Calculated properties

crystal, space group, case, experiment, functional, remark, result
alpha-VIr, Cmmm, -1.2% uniaxial strain along [010], -, HSE06, -, electronic density of states near the Fermi level (within about 0.2 eV) 0.143 states/eV per atom; strain energy per atom 2.420 meV per atom; stress along the uniaxial loading direction (positive for tension) -4.743 GPa
monoclinic Cu2Ga2S3Se, "Cm, #8", -, -, vdW-DF-C09, doubtful: the gap is so narrow that the bands may be inverted, directionally averaged hole effective mass (harmonic mean) 0.563 m0
Sc3Hf2AlRh6, Immm, -2.4% biaxial strain in the (010) plane, -, v2-sregTM, -, electronic density of states near the Fermi level (within about 0.4 eV) 0.561 states/eV per atom
tetragonal Ti2Li, "I4/mmm, #139", -, -, HSE06, -, electronic density of states near the Fermi level (within about 0.2 eV) 0.389 states/eV per atom; mean Fermi velocity ⟨v_F⟩ 4.237 10⁵ m/s
tetragonal VTiSi, "I4/mmm, #139", -, -, LDA, doubtful: it includes the strain energy of another functional's geometry, formation energy per atom -0.44 eV/atom
tetragonal CsK4CuO2S, "P4/mmm, #123", using the RbK4CuO2S cell parameters, -, r2SCAN, -, softest optical mode frequency at q = 0 (negative if unstable) 47.90 cm^-1
trigonal MgPb2Se3, "P-3m1, #164", +1.2% equibiaxial strain in (0001), -, PBEsol, -, electron effective mass 0.13 m0
chalcopyrite silver indium telluride, -, -1.6% equibiaxial strain in (100), unstrained AgInTe2 (I-42d): volume 33.02 Å³/atom (diffraction), r²SCAN+SOC, -, volume 33.7 Å^3/atom
monoclinic ordered ZnGa0.5Al0.5, "C2/m, #12", -, -, HSE03, -, calculated electronic band gap 0.00 eV
tetragonal RbLiWO4, "I-4, #82", -, -, HSE06, -, lattice parameter along the a axis 5.793 Å; c lattice constant 8.021 Å; mass density 4.198 g/cc; nearest-neighbor distance averaged over all atoms 1.967 Å; distance from rubidium to the closest atom in its first coordination shell 2.988 Å; distance from rubidium to the furthest atom in its first coordination sphere 3.523 Å
Mg2SbAs3, C2, -, -, HSE12s, -, directionally averaged hole effective mass (harmonic mean) 0.340 m0; Hill-averaged shear modulus G_H 19.58 GPa; Hill Young's modulus E_H 50.26 GPa; maximum zone-centre vibrational frequency of the computational cell 283.4 cm^-1; mixing energy relative to MgAs2 and MgSb2 in the I4122 structure 7.241 meV per atom; ν (Hill average) 0.283
monoclinic NbTaC, "P21/m, #11", -, -, optB88-vdW, -, volume 14.1 Å^3/atom
monoclinic BaPbMgO2Br2, "Cm, #8", -, -, r2SCAN, -, directionally averaged hole effective mass (harmonic mean) 1.968 m0
monoclinic ZnTeO4, "P2/c, #13", +2.4% equibiaxial strain in (010), -, PBEsol, without LO-TO splitting, highest optical phonon frequency at Γ 725 cm^-1
KLi2LaP2, P-3m1, -, -, evGW@r²SCAN, -, calculated E_g (direct) 2.529 eV
BaCuP, P-6m2, -, -, vdW-DF2, without LO-TO splitting, highest optical phonon frequency at Γ 172 cm^-1